[r²SCAN] GeO₄Ti (Cmcm): ΔE_f = -2.43 eV per atom
[r²SCAN] cobalt germanide (CoGe₂) (I4/mcm): ΔE_f = 0.06 eV per atom
[HSE] TiO2 (P21/c): atomic volume = 10.2 Å³ per atom [experimental value: TiO2 (P42/mnm): volume 10.41 Å³/atom (diffraction)]
[r²SCAN] BBe₂FO₃ (R-3c): rigidity modulus = 57 GPa, elastic modulus (E) = 149 GPa
[HSE] As₃BiO₂₀V₄ (P-4): calculated band gap with SOC = 2.64 eV
[r²SCAN+U, at the ground state's structure] hexagonal Al₂CaO₄, site: Ca1: estimated E_C − E_5d(Ce³⁺) = 0.45 eV
[HSE] ClLa₄O₈PSi₂ (P2₁/m): calculated E_g (direct) = 3.21 eV, calculated band gap with SOC = 3.22 eV
[HSE] Mg2Ta2V2O9 (P-3c1): ΔE_f = -2.83 eV per atom